Simulation summary

According to PET-MAD-S 1.6 (machine-learned potential), trigonal Ag₆BaInSr [P3m1] has an average volume per atom of 24.1 Å^3/atom.
According to PBEsol, cubic AlCs₂F₆Na has an average volume per atom of 15.8 Å^3/atom. As measured, AlCs2F6Na (R-3m) has a volume of 16.42 Å³/atom (diffraction).
At the r²SCAN level, tetragonal BeMgPo₂ [P-4m2] shows an average volume per atom of 30.8 Å^3/atom.
According to PET-OMat-S (machine-learned potential), tetragonal CdIn₂P₄Sn [I-42m] has an average volume per atom of 26.3 Å^3/atom.
According to PET-OMat-S (machine-learned potential), FeCo4Ni8 [C2/m] has an average volume per atom of 10.9 Å^3/atom.
According to r²SCAN+D3(BJ), tetragonal CdGeN₂ [I-42d] has an average volume per atom of 12.9 Å^3/atom.
At the PBEsol level, rhombohedral RhS₂Te [R-3m] shows an average volume per atom of 20.6 Å^3/atom.
According to PET-OMat-S (machine-learned potential), tetragonal Fe₄Ir₃ [I4/mmm] has an average volume per atom of 13.0 Å^3/atom.
At the PET-OMat-S (machine-learned potential) level, trigonal CdCl₆RbSb [P312] shows an average volume per atom of 34.4 Å^3/atom.
At the r²SCAN+D3(BJ)-ATM level, BiGaO3 [R-3] shows an average volume per atom of 14.8 Å^3/atom.
At the PBEsol level, tetragonal AsB₅N₄ [I-4m2] shows an average volume per atom of 7.2 Å^3/atom.
At the PBEsol level, Ca2Rh2Fe2AsP3 [C2] shows an average volume per atom of 15.3 Å^3/atom.
At the r²SCAN level, orthorhombic CoFe₅Pd₃Pt [Pmm2] shows an average volume per atom of 13.4 Å^3/atom.
According to MACE-MPA-0 (machine-learned potential), monoclinic ordered ScSi₀.₇₅Ge₀.₂₅ [Cm] has an average volume per atom of 18.3 Å^3/atom.
According to HSE06, orthorhombic AgAuC₄K₂ [Pmmm] has an average volume per atom of 26.1 Å^3/atom.
At the HSE06 level, Ag2AlGaSTe3 [P1] shows an average volume per atom of 28.2 Å^3/atom.
At the r²SCAN level, orthorhombic Ge₂W [Pnma] shows an average volume per atom of 15.7 Å^3/atom.
At the MACE-MPA-0 (machine-learned potential) level, monoclinic CeS₆Y₃ [P2₁/m] shows an average volume per atom of 23.9 Å^3/atom.
According to PBEsol, hexagonal Hf₆Ti₂Zr [P6/mmm] has an average volume per atom of 20.5 Å^3/atom.
At the TPSS level, hexagonal CoPd [P-6m2] shows an average volume per atom of 13.0 Å^3/atom.
According to SevenNet-0 (machine-learned potential), Sc3Ti5N8 [R-3m] has an average volume per atom of 10.3 Å^3/atom.
At the r²SCAN level, CsAuSe2S [C2/c] shows an average volume per atom of 32.1 Å^3/atom.
At the MACE-MPA-0 (machine-learned potential) level, triclinic HfIn₄O₁₂Sn₂ [P1] shows an average volume per atom of 12.6 Å^3/atom.
At the r²SCAN level, BaSrRu2O6 [Imm2] shows an average volume per atom of 12.6 Å^3/atom.